Formula & Space group & System & Functional & Computed direct band gap [eV] & observed \\
\hline
BiVO$_4$ (100) surface & P4/nbm & d$_{slab}$ = 11.2 Å & HSE06+D3(BJ) & 2.801 & - \\
LaYS$_3$ (11$\bar{2}$0) surface & P3m1 & d$_{slab}$ = 9.0 Å & HSE06@PBE & 3.475 & bulk LaYS3 (P21/m): band gap 2.0 eV (at an unstated temperature) \\
YScAlN$_3$ & P3m1 & - & DFT (PBEsol) & 1.393 & - \\
GaN (10$\bar{1}$0) surface & - & d$_{slab}$ = 13.9 Å & DFT (PBEsol) & 1.470 & bulk GaN (wurtzite, P63mc): band gap 3.4 eV (optical) \\
Mg3P2 & P-3m1 & - & PBE0@PBE & 3.227 & Mg3P2 (Ia-3): band gap 1.6 eV (approximate value) \\
Zn2SnO4 & Pbam & (010) surface, 4.9 Å film & HSE06@PBE & 3.462 & - \\
Ga$_2$AlAs$_3$ (11$\bar{2}$0) surface & P3m1 & d$_{slab}$ = 8.1 Å & PBE+D4 & 1.365 & - \\
3R-WS2 & R3m & sheet, 1 layer & rev-vdW-DF2 & 1.892 & bulk WS2 (3R, R3m): smallest direct gap 2.06 eV (77 K, A exciton transition energy, exciton binding not added) \\
Ga2PSb & P3m1 & (11-20) surface, 6.1 Å film & DFT (PBEsol) & 0.777 & - \\
Sn2SSe & Pmn21 & (100) surface, 4.1 Å film & HSE06@PBE & 1.565 & - \\
Cd2SSe & P3m1 & (11-20) surface, 4.3 Å film & HSE06 hybrid DFT & 3.173 & - \\
BaGa$_2$As$_2$ (010) surface & P2$_1$/c & d$_{slab}$ = 5.1 Å & PBE0@PBE & 2.175 & - \\
AsSbI$_6$ & R3 & two-dimensional crystal, 2-layer stack & HSE06@PBE & 2.671 & - \\
Si$_3$H & P$\bar{3}$m1 & two-dimensional crystal, 2-layer stack & rev-vdW-DF2 & 1.401 & - \\
CuPt-ordered In$_{0.5}$Al$_{0.5}$P (11$\bar{2}$0) surface & R3m & d$_{slab}$ = 8.0 Å & HSE06@PBE & 2.459 & In0.5Al0.5P (alloy, F-43m): smallest direct gap 2.69 eV (film, 5 K) \\
B1 NaI (110) surface & - & d$_{slab}$ = 4.5 Å & HSE06 hybrid DFT & 4.431 & bulk NaI (Fm-3m): band gap 5.9 eV \\
PbSnSSe (11$\bar{2}$0) surface & R3m & d$_{slab}$ = 6.3 Å & DFT (PBEsol) & 0.639 & - \\
SnO & Pmn2$_1$ & two-dimensional crystal, 1 monolayer & HSEsol & 3.693 & bulk SnO (P4/nmm): smallest direct gap 2.27 eV \\
alpha-GeSe & - & - & PBE0@PBE & 2.050 & smallest direct gap 1.15 eV (single crystal, room-temperature absorption) \\
K$_2$S$_3$ (100) surface & Cmc2$_1$ & d$_{slab}$ = 10.7 Å & revPBE & 1.452 & - \\
zinc-blende CdS & F-43m & (110) surface, 18.5 Å film & HSE06@PBE & 2.267 & bulk CdS (sphalerite, F-43m): band gap 2.42 eV (298 K) \\
WMoS4 & Cm & - & PBE+D3(BJ) & 1.584 & Mo0.5W0.5S2 (alloy, 2H, P63/mmc): smallest direct gap 1.94 eV (80 K, reflectance spectroscopy) \\
ordered Hf$_{0.5}$Zr$_{0.5}$Se$_2$ & C2/m & two-dimensional crystal, 2-layer stack & HSE06@PBE & 1.137 & - \\
4H-SiC (10$\bar{1}$0) surface & - & H-terminated 10.7 Å slab & r2SCAN+rVV10 & 2.927 & bulk SiC (3C, F-43m): smallest direct gap 6.0 eV (298 K) \\